DFT results

[SOGGA] (10-10)-oriented Pb4S2SeTe surface (R-3m), film thickness 3.7 Å: EA = 3.78 eV
[DFT-PBEsol] LaAgAsF, (100) film, about 8 Å thick, orientation given in the ordered crystal's axes, with chlorine in place of the outermost fluorine: workfunction = 4.18 eV
[DFT-PBEsol] BaPt2In (R-3m), (11-20) surface, 9.3 Å film (remark: doubtful): electronic density of states near the Fermi level (within about 0.2 eV) = 0.436 states/eV per atom
[PET-OMat-S (machine-learned potential)] Cs2PtF6 (Fm-3m): volume = 22.0 Å³/atom
[DFT-PBEsol] Na5GaGe2 (P21/m), point defect V_{Ge}^{0} (7-fold site), 32-atom simulation cell: electronic density of states near the Fermi level (within about 0.4 eV) = 0.238 states/eV per atom
[DFT-r2SCAN] SrFeCr2O8 (P-3m1), point defect Sr_{i}^{0}, 36 atoms per supercell, pure elements as reference (remark: doubtful): ΔEf = -5.11 eV
[r2SCAN+rVV10] K2FeGeTe4 (I-42m), point defect V_{K}^{0}, 32 atoms per supercell, pure elements as reference: ΔEf = 2.27 eV
[r2SCAN+D3(BJ)-ATM] InGa6P7 (R3), point defect V_{P}^{0} (site 3 of 3), 28-atom simulation cell: theoretical largest eigenvalue gap in the neighborhood of the Fermi level = 1.098 eV, theoretical E_LUMO − E_HOMO = 0.000 eV
[DFT-PBEsol] (0 0 1)-oriented VNbO4 surface (I41/a), film thickness 7.6 Å: max. atomic spin moment ms = 1.449 Bohr magnetons
[DFT-PBEsol] Ba2MgMoO6 (Fm-3m), point defect Au_{Mg}, 1/4 substitution (remark: doubtful: two programs disagree under PBEsol): theoretical largest eigenvalue gap in the neighborhood of the Fermi level = 0.398 eV [experiment: undoped Ba2MgMoO6 (Fm-3m): band gap 2.7 eV (powder, diffuse reflectance)]
[MACE-MPA-0 (machine-learned potential)] MgIn2GeO6 (R3), point defect V_{Mg}^{0}, 40 atoms per supercell, pure elements as reference: ΔEf = 6.97 eV
[DFT (LDA)] GeBi2Te4 (R-3m), point defect Sc_{Ge}, 1/4 substitution (remark: doubtful: it includes the strain energy of another functional's geometry): substitution energy = -2.08 eV